DFT results

Ga6BiPO14 in R3m by SevenNet-0 (machine-learned potential) -> formation energy -1.67 eV/atom
ordered Sn0.5Si0.5 in I-4m2 by optB86b-vdW (remark: doubtful: it includes the strain energy of another functional's geometry) -> formation energy 0.16 eV/atom
PtSi4 in P4/nbm by BLYP (remark: doubtful: it includes the strain energy of another functional's geometry) -> formation energy 0.21 eV/atom
MnP-type PtGe in Pnma by rSCAN (remark: doubtful: it includes the strain energy of another functional's geometry) -> formation energy -0.46 eV/atom [measured: formation enthalpy -90.79 kJ/mol (direct synthesis calorimetry)]
PdPtSTe in R3m, 2D slab, 1 ML by r2SCAN+D3(BJ) -> formation energy -0.13 eV/atom
Cu12Sn2SiGe in Fmm2 by RPBE (remark: doubtful: it includes the strain energy of another functional's geometry) -> formation energy 0.02 eV/atom
KRbPd3Te4 in Fdd2 by WC (remark: doubtful: it includes the strain energy of another functional's geometry) -> formation energy -0.57 eV/atom
Ga2Al2PAs3 in R3m by MACE-MPA-0 (machine-learned potential) -> formation energy -0.43 eV/atom
SbGaSe2Te in R3m, sheet, 1 layer by PBE+D3(BJ) -> formation energy -0.22 eV/atom
Pb3CdSeSTe2 in P1 by PBEsol -> formation energy -0.42 eV/atom
ordered PbSe0.75Te0.25 in C2/m by PET-OMat-S (machine-learned potential) -> formation energy -0.52 eV/atom
Ca3PI3 in I4132 by MACE-MPA-0 (machine-learned potential) -> formation energy -1.64 eV/atom